Simulation summary

Compound, Symmetry, Case, Functional, Result, observed
C₁₂H₁₀P₂Te₂, No. 1, at 2 GPa, rVV10, lattice constant a 4.186 Å; lattice constant b 9.109 Å; lattice constant c 9.341 Å; density 2.561 g/cm³; mean distance to the nearest neighbour 1.305 Å; shortest distance from Te to its first shell of neighbours 2.138 Å, -
Na₅HF₄, No. 12, +0.5% biaxial strain in the (010) plane, hybrid DFT (HSE06), lattice constant a 11.01 Å; lattice constant b 3.293 Å; lattice constant c 8.129 Å; density 2.487 g/cm³; mean distance to the nearest neighbour 2.325 Å; shortest distance from Na to its first shell of neighbours 2.318 Å, -
Nb₄GaC₂, No. 166, -, DFT (r2SCAN), lattice constant a 3.139 Å; lattice constant c 35.35 Å; density 7.687 g/cm³; mean distance to the nearest neighbour 2.279 Å, -
V₁₁Mo, No. 71, +1.5% uniaxial strain along [010], DFT (r2SCAN), lattice constant a 4.194 Å; lattice constant b 6.081 Å; lattice constant c 12.71 Å; density 6.725 g/cm³; mean distance to the nearest neighbour 2.565 Å; shortest distance from V to its first shell of neighbours 2.543 Å, -
AgCuZnSiTe4, I-4, -, DFT (PBEsol), lattice constant a 6.037 Å; lattice constant c 12.08 Å; density 5.848 g/cm³; mean distance to the nearest neighbour 2.574 Å, -
CuPbF₆, No. 148, -, DFT (r2SCAN), lattice constant a 5.189 Å; lattice constant c 14.28 Å; density 5.757 g/cm³; mean distance to the nearest neighbour 1.985 Å, -
MnB₂GeO₆, No. 148, spins ferromagnetic, DFT (r2SCAN), lattice constant a 4.629 Å; lattice constant c 14.81 Å; density 4.444 g/cm³; mean distance to the nearest neighbour 1.511 Å, -
In6S7, P21/m, -1.6% uniaxial strain along [010], DFT (r2SCAN), lattice constant a 9.196 Å; lattice constant b 3.846 Å; lattice constant c 17.48 Å; density 5.012 g/cm³; mean distance to the nearest neighbour 2.608 Å; shortest distance from In to its first shell of neighbours 2.542 Å, In6S7 (P21/m): a = 9.088 Å (on the paper's own axes)